Simulation summary

F3 In1 in R$\bar{3}$c, #167 by DFT-PBEsol → V/N 15 Å^3/atom; vs experiment: volume = 15.19 Å³/atom (diffraction)
ordered Ga$_{0.5}$Al$_{0.5}$As in P3m1, #156, ε_[0001] = +3.6%, uniaxial by revTPSS → V/N 23 Å^3/atom
Pd, +1.5% (001) biaxial strain by MEAM (force field) → V/N 15 Å^3/atom; vs experiment: unstrained Pd (Fm-3m): volume = 14.75 Å³/atom (diffraction)
Ga1 Sb1 by DFT (r2SCAN) → V/N 29 Å^3/atom
cubic BaF$_{2}$, ε_[001] = -1.2%, uniaxial by DFT-PBEsol → V/N 19 Å^3/atom; vs experiment: unstrained BaF2 (Fm-3m): volume = 19.86 Å³/atom (diffraction)
YGaN2 in I-42d by DFT (LDA) → V/N 13 Å^3/atom
B2 C1 Ni2 Y1 in I4/mmm, #139, -3% (001) biaxial strain by DFT-PBEsol → V/N 10 Å^3/atom
kotulskite (PdTe) in P63/mmc by PET-OMat-S (machine-learned potential) → V/N 22 Å^3/atom; vs experiment: volume = 21.17 Å³/atom (diffraction)
zinc-blende CuCl in F-43m by PET-OMat-S (machine-learned potential) → V/N 20 Å^3/atom; vs experiment: volume = 19.90 Å³/atom (diffraction)
B2 MgY in Pm$\bar{3}$m, #221 by DFT-PBEsol → V/N 27 Å^3/atom; vs experiment: volume = 27.20 Å³/atom (diffraction)
Cu1 K1 P1 in P6$_{3}$/mmc, #194 by DFT (r2SCAN) → V/N 23 Å^3/atom
2H-ZnS, ε_[0001] = -2%, uniaxial by PET-OMat-S (machine-learned potential) → V/N 20 Å^3/atom; vs experiment: unstrained ZnS (P63mc): volume = 19.81 Å³/atom (diffraction)
B2 IrAl in Pm$\bar{3}$m, #221 by DFT-PBEsol → V/N 13 Å^3/atom
PtS in P42/mmc, -3% biaxial strain in the (001) plane by DFT-PBEsol → V/N 18 Å^3/atom; vs experiment: unstrained PtS (P42/mmc): volume = 18.36 Å³/atom (diffraction)
WVC2 in P-3m1 by DFT (r2SCAN) → V/N 10 Å^3/atom
CaGa4 in Fmmm by DFT-PBEsol → V/N 20 Å^3/atom
Ag1 Au1 Mg2 Sb2 in P$\bar{4}$m2, #115 by DFT (LDA) → V/N 22 Å^3/atom
L12 InPt$_{3}$ in Pm$\bar{3}$m, #221 by DFT-PBEsol → V/N 16 Å^3/atom; vs experiment: volume = 15.86 Å³/atom (diffraction)
Ir by DFT (r2SCAN) → V/N 14 Å^3/atom; vs experiment: volume = 14.15 Å³/atom (diffraction)
Cd1 Te1, at 2 GPa by DFT (r2SCAN) → V/N 33 Å^3/atom; vs experiment: Cd1 Te1 (F-43m) at ambient pressure: volume = 34.01 Å³/atom (diffraction)
C2 Mg1 in I4/mmm, #139 by DFT-PBE → V/N 12 Å^3/atom
Al1 Sb1 by DFT-PBE → V/N 30 Å^3/atom; vs experiment: volume = 28.86 Å³/atom (diffraction)
Al1 C1 Nb1 in P4/nmm, #129 by DFT-PBEsol → V/N 13 Å^3/atom
ordered In$_{0.5}$Ga$_{0.5}$N in R3m, #160 by GFN1-xTB (tight binding) → V/N 15 Å^3/atom